1. GeO (germanium monoxide), two-dimensional crystal: DFT-PBE mean 2D Young's modulus 28.58 N/m
2. MgZnO2 [P3m1], P3m1-ordered, unlike-pair fraction 17%: DFT-PBE ΔH_f -2.0 eV/atom
3. Pb8SSe7 [Amm2], -1% uniaxial deformation along [100]: GFN1-xTB (tight binding) strain energy 2.305 meV per atom, applied uniaxial stress (σ > 0 for tension) -2.890 GPa
4. beta-ferrous sulfate: DFT-PBEsol atomic volume 12 Å³/atom; vs observed: volume 11.81 Å³/atom (293 K, diffraction)
5. InGaAsSb [Pmm2], +2.4% biaxial strain in the (001) plane: DFT-r2SCAN theoretical E_gap 0.0 eV
6. Pt2Mo-type VNi2 [Immm], +1% uniaxial strain along [100]: PET-OMAD-S (machine-learned potential) atomic volume 11 Å³/atom; vs observed: unstrained VNi2 (Immm): volume 11.57 Å³/atom (diffraction)
7. ZnGeN2 (zinc germanium nitride) [R3m]: DFT-PBE G_VRH 74.24 GPa, Young's modulus (Voigt–Reuss–Hill average) 190.2 GPa, single-crystal elastic constant C11 260.6 GPa, single-crystal elastic constant C12 106.8 GPa, single-crystal elastic constant C13 69.45 GPa, single-crystal elastic constant C33 289.8 GPa
8. CdSnP2 (cadmium tin phosphide) [P3m1]: WC density of states within about 0.2 eV of the Fermi energy 0.164 states/eV per atom, Fermi velocity averaged over the Fermi surface 2.965 10⁵ m/s
9. CoPd2Pt [Cm]: revPBE net spin moment 0.7 Bohr magnetons per atom
10. ScMn6Sn6 [P6/mmm]: DFT (LDA) (remark: doubtful: it includes the strain energy of another functional's geometry) ΔH_f -0.1 eV/atom
11. HfZr2TiO8 [P2/m], +1% biaxial strain in the (001) plane: DFT-r2SCAN atomic volume 12 Å³/atom
12. Li4ZrS3O [Cmc21], uniaxial ε_[100] = +1.6%, ε_⊥ = 0: DFT-PBE m_h* (harmonic average over directions) 1.215 m0, strain energy 0.716 meV per atom, applied uniaxial stress (σ > 0 for tension) 1.001 GPa